DFT results

MACE-MPA-0 (machine-learned potential) run on ordered Hf0.75Zr0.25B (Cm, #8) finished: aggregate shear-wave velocity VS = 3.395 km s⁻¹, Debye characteristic temperature from elastic data = 476.3 K
PBEsol run on Y5GaN6 (P2/m, #10) finished: ΔEf = -1.48 eV atom⁻¹
HSE06 run on infinite-layer LaNiO2, -2% biaxial strain in the (100) plane finished: net magnetization = 0.24 μ_B/atom
r²SCAN run on CoPt2Al4 (R-3m) finished: wavenumber of the lowest-lying optical phonon at the Brillouin zone centre (negative if imaginary) = 85.38 cm⁻¹
LDA run on ordered In0.4Al0.6P (I-4m2, #119), at 2 GPa finished: computed VBM–CBM gap = 1.20 eV
r²SCAN+rVV10 run on Hf4Si3GeS4 (I-42m, #121), on the lattice of Nb4Si3GeS4 finished: ⟨dNN⟩ = 2.546 angstrom, mean bond length between the Hf site and its 9 nearest neighbours = 2.672 angstrom
HSE06 run on Zr2VC3 (P-3m1, #164) finished: ΔEf = -0.76 eV atom⁻¹
PET-MAD-S 1.6 (machine-learned potential) run on Hf4Pd (I4/mmm) finished: elastic stiffness coefficient c44 = 68.53 GPa, ν (Hill average) = 0.312, longitudinal wave velocity of the polycrystalline aggregate = 3.362 km s⁻¹, aggregate shear-wave velocity VS = 1.758 km s⁻¹, Debye characteristic temperature from elastic data = 213.6 K
HSE06 run on Na2ThAs2 (P-3m1), -1.2% biaxial strain in the (11-20) plane finished: a-axis lattice constant = 4.441 angstrom, c lattice constant = 7.501 angstrom, density ρ = 5.493 g/cm3, ⟨dNN⟩ = 2.896 angstrom, min. Na–1NN distance = 2.871 angstrom, distance from sodium to the furthest atom in its first coordination sphere = 3.158 angstrom
PET-OMat-S (machine-learned potential) run on Ti6CuRu2Zn3 (Cmmm, #65) finished: Hill shear modulus = 48.72 GPa, E_VRH = 130.8 GPa, Γ-point frequency of the computational cell's topmost phonon branch = 277.3 cm⁻¹, excess enthalpy over a mechanical mixture of P4/mmm Ti2RuZn and P4/mmm Ti2CuZn = -2.156 meV atom⁻¹, ν (Hill average) = 0.342, longitudinal wave velocity of the polycrystalline aggregate = 5.440 km s⁻¹
r²SCAN run on ScVO4 (Cmcm) (remark: doubtful) finished: orientationally averaged effective hole mass (harmonic average) = 1.998 m₀
HSE06 run on YScAs2O8 (I-4m2) finished: ΔEf = -2.43 eV atom⁻¹
PBEsol run on InBiS3 (Pnma, #62) finished: ΔEf = -0.51 eV atom⁻¹
r²SCAN run on WC-type molybdenum phosphide, +1.5% biaxial strain in the (11-20) plane finished: strain component in the direction normal to (11-20) = -1.077 %
vdW-DF3-opt2 run on MgTa2O6 (magnesium tantalate) (Amm2, #38) finished: computed Eg (direct) = 3.825 eV; vs observed: MgTa2O6 (P42/mnm): optical gap = 4.28 eV (at an unstated temperature, from the absorption edge in transmission, on a single crystal)
LDA+SOC run on ZnSnTe2 (R-3m) finished: near-Fermi-level density of states (DOS, window half-width ≈ 0.2 eV) = 0.228 states/eV per atom
HSE06 run on Zr4NiCu (Cmmm, #65) finished: wavenumber of the lowest-lying optical phonon at the Brillouin zone centre (negative if imaginary) = -46.81 cm⁻¹
PET-OMat-S+D3(BJ) (machine-learned potential) run on ZnIn2S2Se2 (P1, #1), at 6 GPa (remark: without LO-TO splitting) finished: highest optical phonon frequency at Γ = 342 cm⁻¹
DD-RSH-CAM+SOC run on LaMoN3 (Pmc21, #26), -0.8% uniaxial strain along [010] finished: computed VBM–CBM gap = 1.42 eV
PBEsol run on Rb6OTe2 (Fm-3m, #225) finished: elastic stiffness coefficient c44 = 8.44 GPa, ν (Hill average) = 0.226, longitudinal wave velocity of the polycrystalline aggregate = 2.491 km s⁻¹, aggregate shear-wave velocity VS = 1.482 km s⁻¹, Debye characteristic temperature from elastic data = 147.2 K
r²SCAN run on Na2RbRhCl6 (R3, #146) finished: wavenumber of the lowest-lying optical phonon at the Brillouin zone centre (negative if imaginary) = 57.24 cm⁻¹
r²SCAN run on BaPdCuGa (R3m, #160), -3% biaxial strain in the (0001) plane finished: atomic volume = 22.5 Å^3/atom
r²SCAN+D3(BJ) run on BaAs2O4 (R-3m, #166) (remark: doubtful: two programs disagree under rVV10) finished: average electron effective mass = 1.63 m₀
r²SCAN run on Fr2MnI2Cl4 (I4/mmm, #139), +1% biaxial strain in the (001) plane finished: wavenumber of the lowest-lying optical phonon at the Brillouin zone centre (negative if imaginary) = 31.81 cm⁻¹